Computed values

With HSE06@PBE, we obtain for a 2D sheet of ZrHf₂S₃Se₃ [Cm] (3 layers) a calculated band gap of 1.4 eV.
Calculations on the (11-20) surface of wurtzite AlN [P63mc] (4.7 Å film) with HSE06@PBE yield a calculated band gap of 3.2 eV. When bulk AlN (adamantine, P63mc) is measured, the band gap is 6.2 eV (300 K).
With HSE, we obtain for chalcopyrite GaAgSe₂ a calculated band gap of 1.4 eV. When GaAgSe2 (I-42d) is measured, the band gap is 1.83 eV (direct).
Calculations on trirutile Ta₂MgO₆ with GGA-PBE yield a calculated band gap of 2.9 eV. When it is measured, the optical gap is 4.28 eV (at an unstated temperature, from the absorption edge in transmission, on a single crystal).
Calculations on the (10-10) surface plane of Ni₂CoSi₆ [P-3m1] (13.1 Å film) with vdW-DF yield a calculated band gap of 0.0 eV.
Calculations on the (11-20) surface plane of GaLiSe₂ [R3m] (8.1 Å film) with GGA-PBE yield a calculated band gap of 1.4 eV. Experiment gives bulk GaLiSe2 (Pna21) a band gap of 3.57 eV.
With GGA-PBE, we obtain for the (100) surface plane of rutile GeO₂ [P4₂/mnm] (4.4 Å film) a calculated band gap of 2.4 eV. Experiment gives bulk GeO2 (rutile, P42/mnm) a band gap of 4.68 eV (10 K, optical absorption).
Calculations on the (001) surface plane of HfTe₂ [Fd-3m] (5.6 Å film) with r²SCAN yield a calculated band gap of 0.8 eV.
With GGA-PBEsol, we obtain for the (0001) surface of Ni3S2 [R32] (9.3 Å film) a calculated band gap of 0.0 eV. When bulk Ni3S2 (R32) is measured, the band gap is 0 eV (a metal, no gap).
Calculations on Ta₂ScYO₈ [P1] with LAK yield a calculated band gap of 4.0 eV.
With SCAN, we obtain for Cd₂TeSe [P-4m2] a calculated band gap of 0.7 eV.
Calculations on CaF2-type Al₂Pt with GGA-PBEsol yield a calculated band gap of 0.0 eV. When it is measured, the band gap is 0 eV (a metal, no gap).
Calculations on Ga₃AlSr₄Si₄H₄ [P3m1] with HSE06@PBE yield a calculated band gap of 1.0 eV.
Calculations on Al₃YN₄ [Cmmm] with PBEsol0 yield a calculated band gap of 3.6 eV.
With GGA-PBEsol, we obtain for a (100) surface slab of Ga₃Zr (about 10 Å thick, with Si for the outermost Ga) a calculated band gap of 0.0 eV.
With WC, we obtain for a 2D sheet of CrCl₃ a calculated band gap of 1.8 eV.
With optB88-vdW, we obtain for the (100) surface plane of TiNiGeV [Pmn2₁] (4.2 Å film) a calculated band gap of 0.0 eV.
With GGA-PBEsol, we obtain for the (11-20) surface plane of HfBaO₂ [R3m] (7.3 Å film) a calculated band gap of 0.0 eV.
Calculations on the (010) surface plane of Sn₂GeSeTe₂ [P2₁/m] (4.3 Å film) with GGA-PBE yield a calculated band gap of 0.8 eV.
With LDA (VWN), we obtain for WSSe [R3m] a calculated band gap of 0.8 eV. When WSSe (R3m) is measured, the optical gap is 1.77 eV (film, 1 layer, 295 K, micro-photoluminescence peak).
With LDA, we obtain for the (001) surface plane of InSe [Pnnm] (12.4 Å film) a calculated band gap of 0.9 eV. Measurements on bulk InSe (γ (InSe-I)) find a band gap of 1.27 eV (298 K).
Calculations on the (010) surface plane of GeSiO₄ [P2₁/c] (6.5 Å film) with HSE06@PBE yield a calculated band gap of 4.8 eV.
With r²SCAN, we obtain for SnHfSO₃ [Cm] a calculated band gap of 1.9 eV.
Calculations on Sb₄S₃Te₃ [C2/m] with PW91 yield a calculated band gap of 0.3 eV.